Calculated properties

Calculations on potassium trifluorocobaltate(II) (space group P4/mmm) (ε_[100] = -2%, uniaxial) with PBEsol yield a calculated band gap of 0.0 eV.

Calculations on AlGa2Sb3 (space group Cm) (Imm2 ordering) with SCAN yield a calculated band gap of 0.5 eV.

With PBE, we obtain for Ti2CN (space group P3m1) (+2.4% uniaxial strain along [0001], other dimensions held) a calculated band gap of 0.0 eV.

Calculations on Hf4S5Se3 (space group Cm) (P = 4 GPa) with HSE06 (remark: doubtful: the step to a band edge, which was taken from another method's bands, may not hold here) yield a calculated band gap of 0.9 eV.

With GLLB-SC, we obtain for a two-dimensional crystal of AsSbSTe2 a calculated band gap of 1.3 eV.

With PBEsol, we obtain for Zr3C2N (space group P6_322) a calculated band gap of 0.0 eV.

With revTPSS, we obtain for SrTiO3 (space group P63/mmc) a calculated band gap of 1.9 eV. In the lab, SrTiO3 (perovskite, Pm-3m) shows a band gap of 3.27 eV.

Calculations on silicon(IV) oxide (space group Ima2) with HSE06@PBE yield a calculated band gap of 7.4 eV. In experiments on SiO2 (amorphous, fused silica), the band gap is 8.9 eV.

Calculations on Cd3SeTe2 (space group P3m1) with HSE06 yield a calculated band gap of 1.2 eV.

Calculations on Pd2HfTe4Se2 (space group P3m1) with vdW-DF-cx yield a calculated band gap of 0.0 eV.

Calculations on PdCoSbAs (space group Pmm2) (+2.4% biaxial strain in (001), no Poisson relaxation) with PBEsol yield a calculated band gap of 0.0 eV.

Calculations on NbAlPb2O6 (space group P4/mmm) (in the unit cell of Pb2SbNbO6) with PBEsol yield a calculated band gap of 1.3 eV.

With HSE06, we obtain for SnCSi14 (space group P-42m) a calculated band gap of 0.7 eV.

Calculations on PtLi8O6 (space group R-3) (P = 5 GPa) with HSE06@PBE yield a calculated band gap of 4.1 eV.

With PBEsol, we obtain for tetragonal rutile tin(IV) oxide (sheared by +2.4% between the [100] and [001] axes) a calculated band gap of 0.9 eV. As measured, unstrained SnO2 (P42/mnm) has a band gap of 3.6 eV (300 K, optical).

Calculations on TaNbS2Te2 (space group P-6m2) (-1.5% biaxial strain in the (0001) plane) with LDA yield a calculated band gap of 0.0 eV.